Calculated properties

[PBEsol] rock-salt BaTe, +2% (001) biaxial strain, out-of-plane dimension fixed: calculated band gap = 1.47 eV
[PBEsol] cubic GeO2 (space group Fm-3m): volume = 9.1 Å³/atom; vs observed: GeO2 (P42/mnm): volume = 9.20 Å³/atom (diffraction)
[LDA] hexagonal CuBaAs (space group P-6m2): energy of formation = -0.77 eV/atom
[PBEsol] hexagonal WC, at 2.5 gigapascals: density of states within about 0.2 eV of the Fermi level = 0.146 states/eV per atom, Drude plasma energy (mean over directions) = 3.341 eV, Drude plasma energy (in the basal plane) = 3.378 eV, Drude plasma energy (along c) = 3.265 eV, resistivity times mean free path, ρλ (mean over directions) = 24.59 10⁻¹⁶ Ω m², resistivity times mean free path, ρλ (in the basal plane) = 23.30 10⁻¹⁶ Ω m²
[PBEsol] half-Heusler YNiSb, (001) in-plane biaxial strain of +1.2%: density = 7.123 g/cm³, mean distance to the nearest neighbour = 2.732 Å, shortest distance from Ni to its first shell of neighbours = 2.732 Å, longest distance from Ni to its first shell of neighbours = 2.732 Å, strain normal to the (001) plane = -0.528 %
[PBEsol] tetragonal ordered AlAs0.5Sb0.5 (space group P-4m2), (001) in-plane biaxial strain of +2% (remark: without LO-TO splitting): top optical phonon = 344 cm-1
[PBEsol] HfSiC2 (space group R3m), +1% biaxial strain in the (0001) plane, other dimensions held: mean distance to the nearest neighbour = 1.975 Å, shortest distance from Si to its first shell of neighbours = 1.894 Å, longest distance from Si to its first shell of neighbours = 2.003 Å
[LAK] trigonal BaGaSnH (space group P3m1): calculated band gap = 0.44 eV
[PBEsol] rhombohedral KLaS2 (space group R-3m), at 4.5 gigapascals: lattice constant a = 4.145 Å, lattice constant c = 20.73 Å, density = 3.909 g/cm³, mean distance to the nearest neighbour = 2.894 Å, shortest distance from K to its first shell of neighbours = 3.084 Å, longest distance from K to its first shell of neighbours = 3.084 Å; vs observed: KLaS2 (R-3m) at ambient pressure: a = 4.265 Å (X-ray diffraction)
[PBEsol] W7Mo (space group P-4m2): energy of formation = 0.09 eV/atom
[PBE+D4] cubic ordered Rb0.75Na0.25Br (space group Pm-3m) (remark: doubtful: the cell and its end members may not have kept one structure): energy of mixing from NaBr and RbBr in the Fm-3m structure = 54.46 meV/atom
[PET-OMAD-S (machine-learned potential)] trigonal SrZn2As2 (space group P-3m1): mean lattice thermal conductivity at 300 K = 4.502 W/(m K), lattice thermal conductivity across the c axis at 300 K = 5.003 W/(m K), lattice thermal conductivity along the c axis at 300 K = 3.501 W/(m K), mean lattice thermal conductivity at 300 K with a single isotope of each element = 4.538 W/(m K)
[LDA] zinc-blende AlP (space group F-43m), (001) in-plane biaxial strain of +2%: calculated band gap = 1.28 eV; vs observed: unstrained AlP (F-43m): band gap = 2.45 eV (300 K, indirect)
[HSE06@PBE] spinel CdIn2S4: calculated band gap = 2.22 eV; vs observed: band gap = 2.3 eV (thiospinel, powder, UV-vis/NIR diffuse reflectance)
[PET-OMAD-S (machine-learned potential)] tetragonal Al3PSb2 (space group I-4m2): bulk modulus = 60 GPa
[PBEsol] AlH3 (space group R-3c), at 5 GPa: lattice constant a = 4.162 Å, lattice constant c = 11.54 Å, density = 1.727 g/cm³, mean distance to the nearest neighbour = 1.705 Å, shortest distance from H to its first shell of neighbours = 1.705 Å, longest distance from H to its first shell of neighbours = 1.705 Å; vs observed: AlH3 (R-3c) at ambient pressure: a = 4.449, c = 11.804 Å (powder), density = 1.48 g/cm³